First-principles data

Q: What does PBEsol give for AlBAs2 in No. 156?
A: The elastic Debye temperature is 467.4 K.

Q: What does LDA give for TaNb in No. 129?
A: The density of states within about 0.2 eV of the Fermi level is 1.347 states/eV per atom and the mean Fermi velocity is 5.205 10⁵ m/s.

Task: estimate the r2SCAN result for IrCuAl in No. 156.
Answer: volume 13.5 Å³/atom

Q: What does r2SCAN give for hexagonal Li3P (+1.5% biaxial strain in the (11-20) plane, other dimensions held)?
A: The mean electron mass is 0.31 m_e.

Q: What does PBEsol give for L12 HfAl3?
A: The electron-phonon coupling constant λ is 0.355 and the electrons' mean free path at 300 K is 11.88 nm.

Task: estimate the PBEsol result for Y2C in No. 166 (-3% biaxial strain in the (0001) plane).
Answer: density of states within about 0.2 eV of the Fermi level 0.829 states/eV per atom, mean Fermi velocity 2.523 10⁵ m/s, Drude plasma energy (mean over directions) 2.943 eV, Drude plasma energy (in the basal plane) 3.295 eV, Drude plasma energy (along c) 2.067 eV and resistivity times mean free path, ρλ (mean over directions) 16.64 10⁻¹⁶ Ω m²

Task: estimate the r2SCAN+rVV10 result for TiW2 in No. 139.
Answer: volume 15.9 Å³/atom

Task: estimate the PBE result for InAs.
Answer: shear modulus (Hill average) 25.23 GPa, Young's modulus (Hill average) 64.49 GPa, elastic constant C11 70.60 GPa, elastic constant C12 37.31 GPa, elastic constant C44 33.35 GPa and Poisson's ratio (Hill average) 0.278
In the lab, it shows a shear modulus of 28 GPa, a Young's modulus of 74 GPa, a C11 of 83.4 GPa (single crystal, 293 K, ultrasonic), a C12 of 45.26 GPa, a C44 of 39.5 GPa (cubic, single crystal, 298 K) and a Poisson's ratio of 0.3.

Task: estimate the PBE result for ZnSe (+1.5% biaxial strain in the (001) plane, other dimensions held).
Answer: hole mass (harmonic mean over directions) 0.208 m_e, energy relative to the unstrained cell 3.376 meV/atom and mean in-plane stress, positive in tension 1.789 GPa
Experiment gives unstrained ZnSe (zincblende, F-43m) a hole mass of 0.6 m_e (300 K).

Task: estimate the PBEsol result for stannite Cu2CdSiTe4 (remark: without LO-TO splitting).
Answer: top optical phonon 350 cm-1

Q: What does r2SCAN give for TiMo5Pt2 in No. 115?
A: The density of states within about 0.2 eV of the Fermi level is 1.016 states/eV per atom.

Task: estimate the PBE0 result for AlSb (+0.5% biaxial strain in the (001) plane).
Answer: calculated band gap 2.36 eV
In experiments on unstrained AlSb (F-43m), the band gap is 1.6 eV (300 K).

Task: estimate the r2SCAN result for Ti2CN in No. 129 (2 + 2 superlattice).
Answer: phonon-limited resistivity at 300 K 16.5 μΩ cm

Q: What does PET-OMAD-S (machine-learned potential) give for SrSn in No. 63?
A: The bulk modulus is 33 GPa.

Task: estimate the PET-OMAD-S (machine-learned potential) result for rutile GeO2 in No. 136 (+4.5% biaxial strain in the (100) plane, other dimensions held).
Answer: energy relative to the unstrained cell 61.12 meV/atom and mean in-plane stress, positive in tension 20.85 GPa

Q: What does WC give for c-BP (-3% biaxial strain in the (001) plane)?
A: The energy relative to the unstrained cell is 26.16 meV/atom and the mean in-plane stress, positive in tension is -12.34 GPa.